compound & space group & method & average volume per atom [A^3/atom] & observed \\
\hline
Ca4 Gd3 I17 & P1, no. 1 & r2SCAN meta-GGA & 47 & - \\
Cd1 F6 Pb1 & R$\bar{3}$, no. 148 & r2SCAN+rVV10 & 15 & - \\
As1 Ge2 Ni1 Sr1 & I4mm, no. 107 & r2SCAN meta-GGA & 19 & - \\
As3 Cs1 Mn2 Zn2 & P4mm, no. 99 & r2SCAN meta-GGA & 24 & - \\
S6 Sc1 Tb3 & C2/m, no. 12 & r2SCAN meta-GGA & 22 & - \\
Au2 Cd1 Se2 & C222, no. 21 & r2SCAN+rVV10 & 27 & - \\
Ni1 O2 Rb3 & P4$_{2}$/mnm, no. 136 & r2SCAN meta-GGA & 24 & - \\
Dy1 H1 O2 & P2$_{1}$/m, no. 11 & r2SCAN meta-GGA & 11 & - \\
Bi2 O8 Os1 Ru1 & P$\bar{1}$, no. 2 & r2SCAN meta-GGA & 13 & - \\
Ba1 Fe1 Li1 Se3 & C2/m, no. 12 & r2SCAN+rVV10 & 25 & - \\
Cl2 Hg7 O6 & P$\bar{1}$, no. 2 & r2SCAN+rVV10 & 18 & - \\
B1 Ba1 F3 O1 & Cc, no. 9 & r2SCAN meta-GGA & 13 & B1 Ba1 F3 O1 (Pnma): volume = 14.17 Å³/atom (diffraction) \\